Cu2GaAlO4 (P-3m1, #164), +1.2% biaxial strain in the (0001) plane | DFT (PBEsol) | relative change in the (0001) interplanar spacing -0.459 %
cubic ZnTe, -1.5% biaxial strain in the (001) plane | WC | volume per atom 27.6 Å³ per atom; vs experiment: unstrained ZnTe (F-43m): volume = 28.08 Å³/atom (diffraction)
WMo3S4Se4 (P3m1, #156) | PBE+D3(BJ) | cell length a 3.212 Å | c lattice constant 24.81 Å | density 6.859 g/cm3 | average nearest-neighbor distance 2.456 Å | distance from sulfur to the closest atom in its first coordination shell 2.404 Å | longest center-to-vertex distance in the S coordination polyhedron 2.415 Å
PdIn (Pm-3m) | DFT (PBEsol) | C44 56.84 GPa | polycrystalline Poisson's ratio ν (Hill average) 0.387 | isotropic aggregate V_P 4.116 km/s | polycrystalline transverse sound velocity 1.769 km/s | Debye temperature from elastic constants 230.9 K
LiGePO5 (Pnma, #62) | r2SCAN+D3(BJ)-ATM (remark: doubtful) | harmonic average of the effective mass of holes over crystal directions 2.517 m₀
zinc blende GaP | PBE+D3(BJ) | bulk modulus 83 GPa; vs experiment: bulk modulus = 88.8 GPa (single crystal, 300 K, from single-crystal elastic constants)
CdZnTe2 (P3m1) | DFT (PBEsol) | cell length a 4.422 Å | c lattice constant 7.324 Å | density 5.797 g/cm3 | average nearest-neighbor distance 2.679 Å | distance from cadmium to the closest atom in its first coordination shell 2.774 Å | longest center-to-vertex distance in the Cd coordination polyhedron 2.800 Å
MgInAlO4 (R3m, #160), +1% uniaxial strain along [1-100] | MACE-MPA-0 (machine-learned potential) | volume per atom 11.6 Å³ per atom
ZrW3Si4 (Pmm2) | DFT (PBEsol) (remark: doubtful) | mean density of states in a window of roughly ±0.2 eV centred on E_F 0.432 states/eV per atom
In2AlNP2 (P3m1, #156) | MACE-MPA-0 (machine-learned potential) | bulk modulus 82 GPa
Li5NiSi2O8 (C2, #5) | PBE+U | volume per atom 10.7 Å³ per atom
SiGe7 (Amm2), +1.2% shear strain between [100] and [010] | DFT (PBE) | average nearest-neighbor distance 2.459 Å | distance from germanium to the closest atom in its first coordination shell 2.440 Å | longest center-to-vertex distance in the Ge coordination polyhedron 2.498 Å